{"compound": "HfPb₃S₉Zr₂", "space_group": "P3m1, #156", "method": "r2SCAN+rVV10", "hole mass (harmonic mean over directions) [m_e]": 0.773}
{"compound": "ZrSnSe4", "system": "sheet", "method": "HSE06", "calculated band gap [eV]": 0.00}
{"compound": "ordered In₀.₇₅Al₀.₂₅P₀.₇₅Sb₀.₂₅", "space_group": "Amm2, #38", "method": "PET-MAD-S 1.6 (machine-learned potential)", "volume [Å³/atom]": 26.5}
{"compound": "HfO₄Si", "space_group": "P2₁/c, #14", "method": "PBE0", "calculated band gap [eV]": 5.48, "lab value": "HfO4Si (amorphous): band gap 6.0 eV"}
{"compound": "ordered W₀.₅Mo₀.₅S₃", "space_group": "P4/mmm, #123", "method": "LDA", "calculated band gap [eV]": 0.00}
{"compound": "Cr₂FeS₄", "space_group": "Fd3̄m, #227", "system": "+2.4% axial strain along [110] at fixed cross-section", "method": "PBEsol", "density of states within about 0.4 eV of the Fermi level [states/eV per atom]": 0.512, "spin polarisation near the Fermi level [%]": 81.53, "largest spin moment on one atom [μB]": 2.761, "energy relative to the unstrained cell [meV/atom]": 4.039, "uniaxial stress, positive in tension [GPa]": 3.245, "lab value": "Cr2FeS4 (Fd-3m): ordered moment 3.69 μB (for Fe, at 4 K, by neutron diffraction, on a powder)"}
{"compound": "VPtNi", "space_group": "Imm2", "system": "-1.2% biaxial strain in the (010) plane", "method": "CHGNet 0.3.0 (machine-learned potential)", "volume [Å³/atom]": 13.1}
{"compound": "GaAlNBi", "space_group": "Pmm2", "method": "PBEsol", "density of states within about 0.2 eV of the Fermi level [states/eV per atom]": 0.349}